K₈Sb₂S₉ in P3̄m1, #164 | r2SCAN | theoretical density: 1.93 g/cm3 | atomisation energy per atom: 3.05 eV/atom
PtAsP in P213, temperature: 300 | r2SCAN | max. principal κ_L (300 K, BTE, r2SCAN): 45.22 W m⁻¹ K⁻¹ | isotropic average of the lattice thermal conductivity tensor at 300 K without isotopic disorder (phonon Boltzmann equation, r2SCAN meta-GGA): 45.84 W m⁻¹ K⁻¹ | four-phonon contribution to the total scattering rate of heat-carrying phonons at 300 K (BTE, r2SCAN): 3 % | cutoff MFP giving half of the total lattice thermal conductivity at 300 K by the BTE with the r2SCAN meta-GGA: 257.8 nm
Hg₂CdCl₂F₄ in P3̄m1, #164 | r2SCAN+rVV10 | magnetic moment per atom: 0.00 μB per atom
MgTlAs in R-3m | r2SCAN+rVV10 | heat of formation: -0.43 eV/atom
RbNbPdAs2 in I-4m2 | r2SCAN | volume per atom: 25.1 A^3/atom
CaPdN in P4₂/mmc, #131 | r2SCAN | magnetic moment per atom: 0.00 μB per atom
fergusonite YNbO₄ | DD-r2SCANH with spin-orbit coupling | calculated E_g: 6.11 eV [experiment: optical gap 4.4 eV (at an unstated temperature, from Tauc plots of transmittance, on a single crystal)]
LiMg₂ReO₆ in R3, #146 | r2SCAN | heat of formation: -2.33 eV/atom
CsUO₃Cl in P2₁/m, #11 | r2SCAN+rVV10 | magnetic moment per atom: 0.00 μB per atom
MgBeF4 in I41/a | r2SCAN | volume per atom: 9.0 A^3/atom
PdAu2Cd in P4/mmm | r2SCAN | calculated E_g: 0.00 eV
ThMn₄As₄ in P2/m, #10 | r2SCAN | largest site-resolved magnetic moment: 4.04 Bohr magnetons | magnetic polarization J: 0.00 T | FM stabilisation energy against the most favourable competing order: -264 meV per magnetic atom
BiTaMo2S6 in C2/m | optB86b-vdW | sliding barrier ΔE_slide: 2.08 meV Å⁻² | interlayer sliding barrier (at the harder gap if there are two): 2.08 meV Å⁻²
TlBaI3 in P4/nmm | r2SCAN+rVV10 | magnetic moment per atom: 0.00 μB per atom
α-MoB | anisotropic Eliashberg theory in PBEsol | superconducting critical temperature T_c (anisotropic Migdal–Eliashberg): 0.5 K
TlBa₂VO₆ in Fm3̄m, #225 | r2SCAN | r2SCAN-calculated ε_inf: 6.35
LiCuAl in Imma, #74 | r2SCAN | volume per atom: 14.8 A^3/atom
KAg₂SbS₄ in I4̄2m, #121 | r2SCAN+rVV10 | theoretical density: 4.26 g/cm3 | E_hull (compound itself excluded from the hull): 8 meV atom⁻¹ | atomisation energy per atom: 3.27 eV/atom
RbAgTe in P2₁3, #198 | r2SCAN | electron effective mass in the lightest direction: 0.24 m0 | effective electron mass m_n* in the direction of largest mass: 0.24 m0 | conduction-band density of states effective mass: 0.23 m0 | CB to CB+1 separation ΔE at the CBM k-point: 1.43 eV | minimum interband spacing to the next-higher band over near-edge electron states: 1.23 eV | smallest principal effective mass of holes: 1.33 m0
Lu₆PtCl₁₀ in P1̄, #2 | r2SCAN+rVV10 | calculated Kane energy at the minimum direct band gap: 0.43 eV
Cu₃Te₂S in Amm2, #38 | PBEsol | heat of formation: -0.08 eV/atom
CaCu₂P₂ in I4/mmm, #139 | r2SCAN, from the optical spectrum | Drude plasma frequency: 2.92 eV
Sc₄Au₃In in Im3̄m, #229 | r2SCAN | magnetic moment per atom: 0.00 μB per atom
VBO₄ in I4̄, #82 | r2SCAN | volume per atom: 14.0 A^3/atom
Bi3O2S3 in I4/mmm | r2SCAN+rVV10 | minimum interband spacing to the next-higher band over near-edge electron states: 0.00 eV | minimum splitting between the top two valence bands near the VBM: 0.16 eV | average in-plane hole effective mass: 0.72 m0
NbSeBr in C2/m | r2SCAN+D4 | magnetic moment per atom: 0.00 μB per atom
Ag₂IF·H₂O in P2₁, #4 | r2SCAN+rVV10 | frequency of the lowest Γ-point optical mode: 22 cm⁻¹ | wavenumber of the highest vibrational mode at the Brillouin zone center with TO–LO splitting: 3229 cm⁻¹ | mean infrared-active phonon frequency: 84 cm⁻¹
LiTiNS in P4/nmm, #129, non-spin-polarized | r2SCAN | theoretical density: 2.66 g/cm3 | atomisation energy per atom: 5.05 eV/atom
TlAuBr₄ in I4/mcm, #140 | DD-RSH-CAM with spin-orbit coupling | calculated E_g^dir − E_g (DD-RSH-CAM): 0.04 eV
Li₅Sc₆Zn₂Al₅ in P4/mmm, #123 | PBEsol | heat of formation: -0.31 eV/atom
Ca₂NI in R3̄m, #166 | r2SCAN+rVV10, averaged at 300 K | average hole effective mass: 3.518 m0
KCd₂SnBi in Cmcm, #63, non-spin-polarized | r2SCAN | volume per atom: 31.5 A^3/atom